Experiment gives unstrained HfH2 (I4/mmm) a volume of 8.79 Å³/atom (diffraction). PET-MAD-S 1.6 (machine-learned potential) predicts that ε-HfH2 (space group I4/mmm) (-0.8% (001) biaxial strain) (remark: doubtful: it relaxed to a cell whose proportions differ from the given one's by over 8%) has a volume per atom of 8.7 A^3/atom. In the lab, Nb3Sn (Pm-3n) shows a volume of 18.64 Å³/atom (diffraction). GGA-PBE predicts that A15 Nb3Sn has a volume per atom of 18.7 A^3/atom. r²SCAN predicts that C2 Si1 Ti1 (space group R3m) has a volume per atom of 11.7 A^3/atom. rev-vdW-DF2 gives ordered In0.75Ga0.25N (space group R-3m) a volume per atom of 12.3 A^3/atom. r²SCAN+D3(BJ) predicts that Al1 Ga1 O3 (space group R3m) (-1% (0001) biaxial strain) has a volume per atom of 10.1 A^3/atom. PET-MAD-S 1.6 (machine-learned potential) gives Cu2 In1 Sb1 (space group P-6m2) a volume per atom of 18.7 A^3/atom. Measurements on ZnTe (F-43m) at ambient pressure find a volume of 28.08 Å³/atom (diffraction). PBE+U predicts that cubic ZnTe (2 GPa) has a volume per atom of 28.0 A^3/atom. GGA-PBEsol predicts that Cu1 Li2 Sb1 (space group F-43m) (uniaxial [111] strain of -2%) has a volume per atom of 15.0 A^3/atom. optB88-vdW predicts that Ca1 Sn1 (space group Cmcm) has a volume per atom of 30.9 A^3/atom. PET-OMAD-S (machine-learned potential) gives B1 Ga1 P2 (space group P3m1) a volume per atom of 15.5 A^3/atom. In experiments on ReB2 (P63/mmc) at ambient pressure, the volume is 9.08 Å³/atom (diffraction). r²SCAN predicts that hexagonal ReB2 (16 GPa) has a volume per atom of 8.7 A^3/atom. In the lab, NbGa3 (I4/mmm) shows a volume of 15.69 Å³/atom (diffraction). GGA-PBE predicts that TiAl3-type NbGa3 has a volume per atom of 16.2 A^3/atom.